r2SCAN run on SiC (space group R-3m), (11-20) surface, 10.8 Å film finished: work function = 4.90 eV [experimental value: SiC (phase not stated): work function 3.5 eV (effective Richardson value, thermionic emission)]
PBEsol run on NiSi2 (space group Fm-3m), (111) surface, 15.7 Å film finished: work function = 4.65 eV [experimental value: NiSi2 (Fm-3m): work function 5.03 eV]
PBEsol run on ordered Mo0.75W0.25Si2(010) surface (space group Immm, no. 71), film 7.8 angstroms in thickness finished: work function = 4.50 eV
r2SCAN run on Pt2Bi3Sb(0001) surface (space group R-3, no. 148), film 11.9 angstroms in thickness finished: work function = 4.22 eV
PBEsol run on NbWO4(100) surface (space group P-421m, no. 113), film 7.4 angstroms in thickness finished: work function = 4.86 eV
optB88-vdW run on Nb2WMoS8 (space group Cm), sheet, 1 layer finished: work function = 6.23 eV
LDA run on Ge2MnTe4 (space group R3m, no. 160), free-standing 2D crystal, 1L (remark: doubtful) finished: work function = 4.88 eV
PBEsol run on FeCo2Ni(100) surface (space group I-4m2, no. 119), film 3.5 angstroms in thickness finished: work function = 4.74 eV
r2SCAN run on MgAgAs-type ScAuSn(110) surface, film 20.7 angstroms in thickness finished: work function = 4.08 eV
r2SCAN run on W2MoSi6 (space group Immm), (001) surface, 19.4 Å film finished: work function = 5.00 eV
PBEsol run on Cu2Al3, (010) film, about 9 Å thick ({331} on the underlying cubic axes), with Sn for the outermost Al finished: work function = 4.23 eV
LDA run on Hf2V2CN3(010) surface (space group C2/m, no. 12), film 4.6 angstroms in thickness finished: work function = 3.72 eV
PBE run on Ag2GaSn(11-20) surface (space group P-6m2, no. 187), film 6.5 angstroms in thickness finished: work function = 4.26 eV
PBE run on PtTe2(10-10) surface (space group P-3m1, no. 164), film 7.0 angstroms in thickness finished: work function = 4.91 eV [experimental value: PtTe2 (1T, P-3m1): work function 4.65 eV (single crystal, (001) face, ultraviolet photoelectron spectroscopy)]
LDA run on L12 Pd3Fe (space group Pm-3m), (111) surface, 11.2 Å film finished: work function = 5.36 eV
WC run on hcp Cu(0001) surface, film 4.1 angstroms in thickness (remark: doubtful) finished: work function = 4.93 eV [experimental value: Cu (Fm-3m): work function 4.7 eV (approximate value, photoelectric)]
BLYP run on bcc Fe (space group Im-3m), (110) surface, 4.0 Å film finished: work function = 4.15 eV [experimental value: work function 5.05 eV (bcc, single crystal, (110) face)]
r2SCAN+rVV10 run on RhPb2(101) surface (space group I4/mcm, no. 140), film 11.0 angstroms in thickness finished: work function = 4.10 eV
LDA run on Ti4CN(100) surface (space group I-4m2, no. 119), film 8.3 angstroms in thickness finished: work function = 3.63 eV
vdW-DF-cx run on FeNiB(010) surface (space group Ima2, no. 46), film 5.0 angstroms in thickness finished: work function = 3.75 eV
LDA run on MoSTe, Bi-on-Te substitution in a sheet, on 1 of 12 sublattice sites (remark: doubtful) finished: work function = 5.78 eV
r2SCAN run on AlCu(11-20) surface (space group P-6m2, no. 187), film 12.4 angstroms in thickness finished: work function = 4.21 eV
PBEsol run on RuRhAl2 (space group P4/mmm), (110) surface, 8.4 Å film finished: work function = 4.80 eV
optB86b-vdW run on AlZr (space group P-6m2), (11-20) surface, 9.2 Å film finished: work function = 3.30 eV